DFT results

[DFT-PBEsol] beta-dinickel diphosphate: theoretical bandgap energy = 0.86 eV
[rVV10] C3H5I5NNb (Pna21, no. 33) (remark: doubtful): average electron effective mass = 3.38 m₀
[DFT-PBEsol] NaMnO2 (sodium manganese(III) oxide) (P2/c, no. 13): maximum atom-resolved spin moment = 3.432 μ_B; vs measured: NaMnO2 (C2/m): ordered moment = 2.92 μB (for Mn, neutron powder diffraction)
[OFR2] CrPt6Al (P4/mmm), on the lattice of CrPt6In: mean density of states in a window of roughly ±0.2 eV centred on EF = 1.117 states/eV per atom, spin polarization near the Fermi level = 42.48 %, maximum atom-resolved spin moment = 2.990 μ_B
[r²SCAN+D3(BJ)] Ca2N (calcium subnitride) (R-3m, no. 166): mean density of states in a window of roughly ±0.2 eV centred on EF = 0.267 states/eV per atom, mean Fermi velocity ⟨vF⟩ = 5.144 10⁵ m/s
[DFT-r2SCAN] Ti3Ir2NiIn2Si (Ama2): ρ = 9.994 g/cc, ⟨dNN⟩ = 2.549 Å, a-axis lattice constant = 6.111 Å, lattice parameter b = 12.65 Å, c = 7.260 Å
[SevenNet-l3i5 (machine-learned potential)] C3Hf8Si (R-3m, no. 166): shear modulus (VRH average) = 40.87 GPa, E_VRH = 107.6 GPa, C11 = 186.2 GPa, C12 = 70.58 GPa, C13 = 60.91 GPa, C33 = 137.0 GPa
[SCAN] antifluorite dipotassium hexachlororhenate (Fm-3m, no. 225) (remark: not the ground state): net magnetic moment μ = 0.33 μB/atom
[vdW-DF2] Ag2Si2Zn (C2/m, no. 12) (remark: doubtful: this method may have relaxed the cell to another structure than the given one): ΔEf = 0.30 eV per atom
[r²SCAN+rVV10] Hf2NbSe3Te3 (P3m1, no. 156), (0001) plane strained biaxially by +2% (remark: doubtful): energy relative to the unstrained structure = 7.504 meV atom⁻¹
[DFT-r2SCAN] CaLaCo4As4 (P4/mmm): mean density of states in a window of roughly ±0.2 eV centred on EF = 0.490 states/eV per atom, spin polarization near the Fermi level = -1.62 %, shear modulus (VRH average) = 52.69 GPa, E_VRH = 133.7 GPa, C11 = 207.4 GPa, C12 = 37.00 GPa
[DFT-HSE06] FO2Pd (C2221, no. 20), with the lattice vectors of NiO2F: mean density of states in a window of roughly ±0.2 eV centred on EF = 0.258 states/eV per atom
[MACE-MPA-0 (machine-learned potential)] Co3Mo2Si4 (Imm2, no. 44), (001) plane strained biaxially by +1.2%: average volume per atom = 14.2 Å3/atom
[DFT-PBEsol] SrNiGa2 (Cmcm): ΔEf = -0.45 eV per atom
[DFT-r2SCAN] ordered Mg0.25Zn0.75Se0.5Te0.5 (Cmm2, no. 35): average volume per atom = 26.6 Å3/atom
[HSE06+D3(BJ)] C2H6Mg (P21/c): theoretical bandgap energy = 4.90 eV
[DFT-r2SCAN] Ag3HfPt2Sc2 (Amm2, no. 38), at p = 10 GPa: mean density of states in a window of roughly ±0.2 eV centred on EF = 0.503 states/eV per atom
[DFT-PBEsol] Al2FeNb6 (P-62m, no. 189): mean density of states in a window of roughly ±0.2 eV centred on EF = 0.719 states/eV per atom
[LAK] wolframite indium orthotantalate: average volume per atom = 12.4 Å3/atom; vs measured: volume = 11.98 Å³/atom (diffraction)
[DFT-r2SCAN] Bi4CdGa4Se (R3m, no. 160), at p = 4 GPa: dilatation ΔV/V = -7.386 %
[rVV10] C4H4N8O2 (P21/c, no. 14), +2.4% [001] uniaxial strain: average volume per atom = 9.9 Å3/atom; vs measured: unstrained C4H4N8O2 (P21/c): volume = 10.03 Å³/atom (153 K, diffraction)
[DFT-PBEsol] GaMo4Se4Te4 (F-43m, no. 216), (001) plane strained biaxially by +1.5%: theoretical bandgap energy = 0.00 eV
[DFT-PBEsol] HfN (hafnium(III) nitride) (P63/mmc, no. 194), -2.25% [0001] uniaxial strain: average volume per atom = 11.3 Å3/atom; vs measured: unstrained HfN (Fm-3m): volume = 11.53 Å³/atom (diffraction)
[vdW-DF2] AgB2Ba2S6 (C2/m, no. 12) (remark: doubtful: it includes the strain energy of another functional's geometry): ΔEf = -1.23 eV per atom